1. NaCl-type SeZr: r2SCAN meta-GGA atomic volume 20.5 Å³ per atom
2. scandium hafnium boride (Sc7HfB16) (P6/mmm): r2SCAN meta-GGA atomic volume 10.0 Å³ per atom
3. 4H-SrMnO3 (P63/mmc): r2SCAN+U atomic volume 11.7 Å³ per atom [measured: volume = 11.64 Å³/atom (diffraction)]
4. barium vanadium oxide (Ba2V5O9) (P4/mmm): GGA-PBEsol atomic volume 11.1 Å³ per atom
5. NiPSe3 (C2/m): r2SCAN+rVV10 atomic volume 21.5 Å³ per atom
6. calcium platinum germanide (CaPt3Ge) (P4/nmm): r2SCAN meta-GGA atomic volume 18.4 Å³ per atom
7. silver gallium telluride (Ag2GaTe3) (Cc): r2SCAN meta-GGA atomic volume 30.8 Å³ per atom
8. Ti3Ni2Zn3 intermetallic (P4/mmm): r2SCAN meta-GGA atomic volume 14.1 Å³ per atom
9. V2O3 (Ibca): r2SCAN+U atomic volume 10.4 Å³ per atom [measured: V2O3 (R-3c): volume = 9.88 Å³/atom (diffraction)]
10. lithium nickel oxide (LiNi2O4) (Imma): r2SCAN+U+rVV10 atomic volume 9.1 Å³ per atom
11. NbNiOs intermetallic (Amm2): r2SCAN meta-GGA atomic volume 14.3 Å³ per atom
12. lead zirconium oxide (PbZr15O32) (P1): r2SCAN meta-GGA atomic volume 11.9 Å³ per atom